First-principles data

PBEsol predicts that a neutral Co-on-Ni antisite (Co_{Ni}) (site 3 of 3) in Fe2CoNi5 (space group Pbam) (32-atom supercell) has a density of electronic states g(E) within roughly 0.4 eV on either side of the Fermi level of 0.813 states/eV per atom, a spin polarisation near the Fermi level of -48.86 %, a total magnetization of the cell of 41.56 μB and a largest on-site spin moment of 2.788 μB.
DD-PBE0 predicts that Se-site Sb (Sb_{Se}) (site 3 of 4) in wurtz-kesterite Li2ZnGeSe4 (1 out of 16) has a calculated maximum gap around the Fermi energy of 1.560 eV, a calculated HOMO-LUMO energy gap ΔEHL of 1.560 eV, a total magnetization of the cell of 1 μB and a largest on-site spin moment of 0.341 μB. In the lab, undoped Li2ZnGeSe4 (Pc) shows a band gap of 2.5 eV (powder, diffuse reflectance).
r2SCAN predicts that a (010)-oriented film of Mg2BN2Br (approximately 10 Å thick) has a conduction band minimum below the vacuum level of 2.54 eV.
HSE06 gives the (10-11) surface of NiCu (space group R-3m) (4.3 Å film) a net magnetization of 0.46 μB/atom.
HSE06 gives cubic perovskite strontium titanium oxide a calculated maximum gap around the Fermi energy of 3.345 eV and a calculated HOMO-LUMO energy gap ΔEHL of 3.345 eV. When it is measured, the band gap is 3.3 eV (cubic perovskite, indirect, approximate).
r2SCAN gives a neutral Y interstitial (Y_{i}) in Y8CN3 (space group R-3m) (48-atom cell, μi = μi(pure element)) an E_f of 3.99 eV.
r2SCAN+D3(BJ) predicts that Pt4S2Se3Te3 (space group Cm) has an average interlayer distance d of 10.34 Å.
TM gives Se substituting for Te in Pd2BiTe3 (space group P-3m1) (1 in 18) a density of electronic states g(E) within roughly 0.4 eV on either side of the Fermi level of 0.496 states/eV per atom.
HSE06 predicts that a neutral S vacancy (V_{S}) (site 3 of 3) in Ca2SnS4 (space group Ama2) (28-atom supercell) has a largest displacement of a host atom of 0.562 Å.
optPBE-vdW predicts that Rh-site Pt (Pt_{Rh}) in HfRh2Zn (space group Fm-3m) (1 out of 16) has a density of electronic states g(E) within roughly 0.4 eV on either side of the Fermi level of 0.378 states/eV per atom.
PBEsol gives Pb2SnMgS4 (space group P-1) a mean atomic volume of 23.2 Å^3/atom.
HSE06 predicts that Zr substituting for Sr in Sr2Pd6Ge3 (space group P31m) (1 in 6) has a density of electronic states g(E) within roughly 0.4 eV on either side of the Fermi level of 0.393 states/eV per atom.
PBEsol predicts that RhCo2 (space group P4/nmm) has a lowest optical phonon frequency at Γ (imaginary shown as negative) of 112.1 cm⁻¹.
r2SCAN predicts that the (100) surface of K2PdS2 (space group Immm) (10.8 Å film) has a γ_surf of 0.92 J m⁻².
HSE06 predicts that the SrHgPb(11-20) surface (space group P6_3mc) (film thickness 10.0 Å) has a VBM depth below vacuum of 3.40 eV.
r2SCAN+rVV10 gives Mo substituting for V (site 2 of 3) in Ba5V5O14 (space group P-3m1) (1 in 5) a substitutional energy of 2.58 eV.
PBEsol predicts that the (110) surface of CaAgGa4 (space group C2/m) (15.3 Å film) has a γ_surf of 0.78 J m⁻².
PBEsol gives Ta2CrFe (space group Pm-3m) a density of electronic states g(E) within roughly 0.4 eV on either side of the Fermi level of 0.720 states/eV per atom, a spin polarisation near the Fermi level of 8.75 % and a largest on-site spin moment of 0.502 μB.
BEEF-vdW gives Ta2Pt9Ni (space group P4/mmm) a density of electronic states g(E) within roughly 0.4 eV on either side of the Fermi level of 0.718 states/eV per atom, a spin polarisation near the Fermi level of -26.64 % and a largest on-site spin moment of 0.638 μB.
HSE06 predicts that the tin(II) sulfide(110) surface (space group I4/m) (film thickness 11.8 Å) has a conduction band minimum below the vacuum level of 3.72 eV. In the lab, SnS (Pnma) shows an electron affinity of 3.65 eV (single crystal, 300 K, XPS and IPES).
HSE06 gives neutral C at an interstitial site (C_{i}) in TiCu6Al6 (space group C2/m) (26-atom supercell) a density of electronic states g(E) within roughly 0.4 eV on either side of the Fermi level of 0.244 states/eV per atom.
r2SCAN gives a neutral Se interstitial (Se_{i}) in Y8BiTe4Se3 (space group R-3m) (32-atom supercell) a density of electronic states g(E) within roughly 0.4 eV on either side of the Fermi level of 0.408 states/eV per atom.
optB88-vdW gives In-site Pb (Pb_{In}) (site 2 of 2) in Pd12AuIn3 (space group P4/mmm) (1 out of 6) a density of electronic states g(E) within roughly 0.4 eV on either side of the Fermi level of 0.802 states/eV per atom.
BEEF-vdW predicts that the (110) surface of SrWO4 (space group Cmc21) (7.5 Å film) has a conduction band minimum below the vacuum level of 2.70 eV.
HSE06 gives Ac-site Sr (Sr_{Ac}) in AcScO3 (space group Imma) (1 out of 8) (remark: doubtful: it includes the strain energy of another functional's geometry) a substitutional energy of 4.57 eV.
HSE06 predicts that W5MoNi2 (space group P-4m2) has a Debye temperature derived from elastic moduli of 393.2 K.
HSE06 predicts that a (110)-oriented film of Pd2AuZn (thickness ≈ 9 Å, Ag substituted for the outermost Au) has a vacuum work function of 4.54 eV.
AM05 gives the MgZrZn2(110) surface (space group Fm-3m) (film thickness 11.5 Å) a vacuum work function of 3.62 eV.
PBEsol predicts that Si-site As (As_{Si}) in sillimanite (Al2SiO5) (1 out of 4) (remark: doubtful: the cell isn't fully relaxed) has a total magnetization of the cell of 0.998 μB and a largest on-site spin moment of 0.174 μB.
HSE06 gives the MgFeF4(001) surface (space group C2/c) (film thickness 7.1 Å) a net magnetization of 0.67 μB/atom.
PBEsol predicts that Nb2PdAl3 (space group P6_3/mmc) (remark: without LO-TO splitting) has a highest phonon wavenumber at q = 0 (without LO–TO splitting) of 525 cm⁻¹.
PET-MAD-S 1.6 (machine-learned potential) gives Pt5Al (space group Cmmm) a mean atomic volume of 15.0 Å^3/atom.